Compound; Space group; Case; Theory; Remark; Result; expt.
SSn3Te2; P-3m1, No. 164; -; PBEsol; -; "lattice constant a 4.327 Å; lattice constant c 10.49 Å; density 6.277 g/cm³; mean distance to the nearest neighbour 3.017 Å; shortest distance from Sn to its first shell of neighbours 2.908 Å; longest distance from Sn to its first shell of neighbours 3.129 Å"; -
AgAl2Cu; Cm, No. 8; under uniaxial strain of -0.8% in the [001] direction; PBE; -; "lattice constant a 9.078 Å; lattice constant b 3.032 Å; lattice constant c 4.545 Å; density 6.091 g/cm³; mean distance to the nearest neighbour 2.659 Å; shortest distance from Ag to its first shell of neighbours 2.652 Å"; -
SSeZn2; P3m1, No. 156; -; r2SCAN; -; "lattice constant a 3.907 Å; lattice constant c 19.17 Å; density 4.753 g/cm³; mean distance to the nearest neighbour 2.369 Å; shortest distance from Se to its first shell of neighbours 2.420 Å; longest distance from Se to its first shell of neighbours 2.459 Å"; -
L12 Ga3Lu; -; under uniaxial strain of +1.5% in the [111] direction; PBE; -; "lattice constant a 4.227 Å; density 8.449 g/cm³; mean distance to the nearest neighbour 2.971 Å; shortest distance from Ga to its first shell of neighbours 2.971 Å; longest distance from Ga to its first shell of neighbours 3.007 Å; mean transverse strain -0.322 %"; unstrained Ga3Lu (Cu3Au type, Pm-3m): a = 4.19 Å
KO9W3; P6mm, No. 183; -; PBE; -; "lattice constant a 7.464 Å; lattice constant c 3.848 Å; density 6.571 g/cm³; mean distance to the nearest neighbour 2.031 Å; shortest distance from W to its first shell of neighbours 1.923 Å; longest distance from W to its first shell of neighbours 1.933 Å"; -
spinel Ge2N4Si; -; -; r2SCAN; -; "lattice constant a 8.061 Å; density 5.816 g/cm³; mean distance to the nearest neighbour 1.850 Å"; -
zincblende GaN; F-43m, No. 216; -; PBEsol; -; "lattice constant a 4.497 Å; density 6.117 g/cm³; mean distance to the nearest neighbour 1.947 Å; shortest distance from Ga to its first shell of neighbours 1.947 Å; longest distance from Ga to its first shell of neighbours 1.947 Å"; a = 4.5 Å (cubic), density 6.095 g/cm³ (zincblende)
HfZr2Nb2N5; R3m; -; r2SCAN; -; "lattice constant a 3.186 Å; lattice constant c 38.95 Å; density 8.972 g/cm³; mean distance to the nearest neighbour 2.237 Å; shortest distance from Zr to its first shell of neighbours 2.253 Å; longest distance from Zr to its first shell of neighbours 2.310 Å"; -
BaTeF6; Fdd2; -; r2SCAN; -; "lattice constant a 15.07 Å; lattice constant b 15.21 Å; lattice constant c 8.908 Å; density 4.932 g/cm³; mean distance to the nearest neighbour 2.118 Å; shortest distance from Ba to its first shell of neighbours 2.586 Å"; a = 15.059, b = 15.206, c = 9.005 Å (diffraction, on the paper's own axes)
Al2GaP3; Cc, No. 9; +1.2% (010) biaxial strain; PBE; -; "lattice constant a 6.824 Å; lattice constant b 11.60 Å; lattice constant c 6.825 Å; density 2.824 g/cm³; mean distance to the nearest neighbour 2.390 Å; shortest distance from Ga to its first shell of neighbours 2.395 Å"; -
CLi; Immm, No. 71; under uniaxial strain of -1.5% in the [001] direction; PBE; -; "lattice constant a 3.642 Å; lattice constant b 4.852 Å; lattice constant c 5.305 Å; density 1.343 g/cm³; mean distance to the nearest neighbour 1.729 Å; shortest distance from Li to its first shell of neighbours 2.199 Å"; "CLi (Immm): a = 3.656, b = 4.834, c = 5.442 Å (single crystal, powder X-ray diffraction, on the paper's own axes); unstrained CLi (orthorhombic, Immm): density 1.3 g/cm³"
TiNb3Co4; P4/mmm; -; PBE; -; "lattice constant a 6.119 Å; lattice constant c 3.045 Å; density 8.190 g/cm³; mean distance to the nearest neighbour 2.618 Å; shortest distance from Nb to its first shell of neighbours 2.646 Å; longest distance from Nb to its first shell of neighbours 3.059 Å"; -
CN3Ti4; C2/m, No. 12; under uniaxial strain of -0.8% in the [100] direction; PBEsol; -; "lattice constant a 9.840 Å; lattice constant b 2.993 Å; lattice constant c 5.182 Å; density 5.423 g/cm³; mean distance to the nearest neighbour 2.102 Å; shortest distance from C to its first shell of neighbours 2.099 Å"; -
Ga2O5Ti; C2/c, No. 15; under uniaxial strain of +0.8% in the [010] direction; PBE; -; "lattice constant a 10.09 Å; lattice constant b 5.070 Å; lattice constant c 7.046 Å; density 5.257 g/cm³; mean distance to the nearest neighbour 1.933 Å; shortest distance from O to its first shell of neighbours 1.883 Å"; -
Ge2PbSi; P3m1, No. 156; -; PBEsol; -; "lattice constant a 4.163 Å; lattice constant c 13.86 Å; density 6.077 g/cm³; mean distance to the nearest neighbour 2.492 Å; shortest distance from Si to its first shell of neighbours 2.354 Å; longest distance from Si to its first shell of neighbours 2.689 Å"; -
CdHgTe3Zn; P3m1, No. 156; -; PBEsol; -; "lattice constant a 4.483 Å; lattice constant c 11.03 Å; density 6.586 g/cm³; mean distance to the nearest neighbour 2.718 Å"; -
Se4TaV; P-6m2, No. 187; -3% (0001) biaxial strain; PBE+D3(BJ); -; "lattice constant a 3.266 Å; lattice constant c 12.62 Å; density 7.799 g/cm³; mean distance to the nearest neighbour 2.520 Å; shortest distance from V to its first shell of neighbours 2.474 Å; longest distance from V to its first shell of neighbours 2.474 Å"; -
Se4TiZr; P-4m2, No. 115; pressurized to 1 GPa; PBEsol; -; "lattice constant a 4.482 Å; lattice constant c 6.477 Å; density 5.806 g/cm³; mean distance to the nearest neighbour 2.606 Å; shortest distance from Se to its first shell of neighbours 2.575 Å; longest distance from Se to its first shell of neighbours 3.363 Å"; -
Ba5Mn2O10Sb; I4/mmm, No. 139; -; PBE+U; -; "lattice constant a 5.556 Å; lattice constant c 19.29 Å"; -
CRu2Te; Pmn21, No. 31; -1.6% (001) biaxial strain; PBE; -; "lattice constant a 2.995 Å; lattice constant b 7.356 Å; lattice constant c 5.620 Å; density 9.165 g/cm³; mean distance to the nearest neighbour 2.153 Å; shortest distance from Te to its first shell of neighbours 2.632 Å"; -
HfPtSe4; C2/m, No. 12; -1% (100) biaxial strain; r2SCAN+D3(BJ); -; "lattice constant a 13.54 Å; lattice constant b 3.683 Å; lattice constant c 6.139 Å; density 8.161 g/cm³; mean distance to the nearest neighbour 2.560 Å; shortest distance from Se to its first shell of neighbours 2.535 Å"; -
O6Pb2RuTa; P4/mmm, No. 123; under uniaxial strain of -1% in the [001] direction; PBEsol; -; "lattice constant a 4.011 Å; lattice constant c 7.877 Å; density 10.38 g/cm³; mean distance to the nearest neighbour 2.116 Å; shortest distance from O to its first shell of neighbours 1.946 Å; longest distance from O to its first shell of neighbours 2.005 Å"; -
GaNbS4; P2/m, No. 10; -0.5% (100) biaxial strain; PBE+D3(BJ); -; "lattice constant a 5.529 Å; lattice constant b 3.404 Å; lattice constant c 6.150 Å; density 4.177 g/cm³; mean distance to the nearest neighbour 2.409 Å; shortest distance from Ga to its first shell of neighbours 2.383 Å"; -
MnNi6Pt; P4/mmm, No. 123; under uniaxial strain of +2% in the [110] direction; PBEsol; -; "lattice constant a 3.591 Å; lattice constant c 7.026 Å; density 11.04 g/cm³; mean distance to the nearest neighbour 2.484 Å; shortest distance from Ni to its first shell of neighbours 2.474 Å; longest distance from Ni to its first shell of neighbours 2.563 Å"; -
CGaGeNb; P3m1, No. 156; pressurized to 1.5 GPa; PBEsol; doubtful; "lattice constant a 3.162 Å; lattice constant c 14.72 Å"; -
Al2Zr2O7; C2/m; at 4 GPa; r2SCAN; -; "lattice constant a 7.544 Å; lattice constant b 7.100 Å; lattice constant c 5.122 Å; density 4.384 g/cm³; mean distance to the nearest neighbour 1.805 Å; shortest distance from Al to its first shell of neighbours 1.717 Å"; -
Co2AgAu; P-6m2; +0.75% uniaxial strain along [1-100]; PBEsol; -; "lattice constant a 2.724 Å; lattice constant c 17.55 Å; density 12.52 g/cm³; mean distance to the nearest neighbour 2.691 Å; shortest distance from Co to its first shell of neighbours 2.686 Å; longest distance from Co to its first shell of neighbours 2.724 Å"; -
GeNiPt7Si7; Pm, No. 6; under uniaxial strain of +2.4% in the [010] direction; PBE; -; "lattice constant a 8.147 Å; lattice constant b 3.692 Å; lattice constant c 8.153 Å; density 11.49 g/cm³; mean distance to the nearest neighbour 2.413 Å; shortest distance from Si to its first shell of neighbours 2.364 Å"; -
HfO4Ti; P4/nbm, No. 125; -2.4% (001) biaxial strain; PBEsol; -; "lattice constant a 4.907 Å; lattice constant c 4.921 Å; density 8.139 g/cm³; mean distance to the nearest neighbour 1.909 Å; shortest distance from Ti to its first shell of neighbours 1.863 Å; longest distance from Ti to its first shell of neighbours 1.863 Å"; unstrained HfO4Ti (Pbcn): density 7.21 g/cm³
Cu2Ir; P-3m1, No. 164; -1.5% (0001) biaxial strain; PBE; -; "lattice constant a 2.623 Å; lattice constant c 6.455 Å; density 13.78 g/cm³; mean distance to the nearest neighbour 2.573 Å; shortest distance from Cu to its first shell of neighbours 2.548 Å; longest distance from Cu to its first shell of neighbours 2.674 Å"; -
KCuCoF5; Imma; -; PBE+U; -; "lattice constant a 6.145 Å; lattice constant b 7.404 Å; lattice constant c 10.49 Å"; -
Br2CuHNa; Pmmm, No. 47; pressurized to 5 GPa; PBE; -; "lattice constant a 3.420 Å; lattice constant b 3.598 Å; lattice constant c 7.016 Å; density 4.758 g/cm³; mean distance to the nearest neighbour 2.307 Å"; -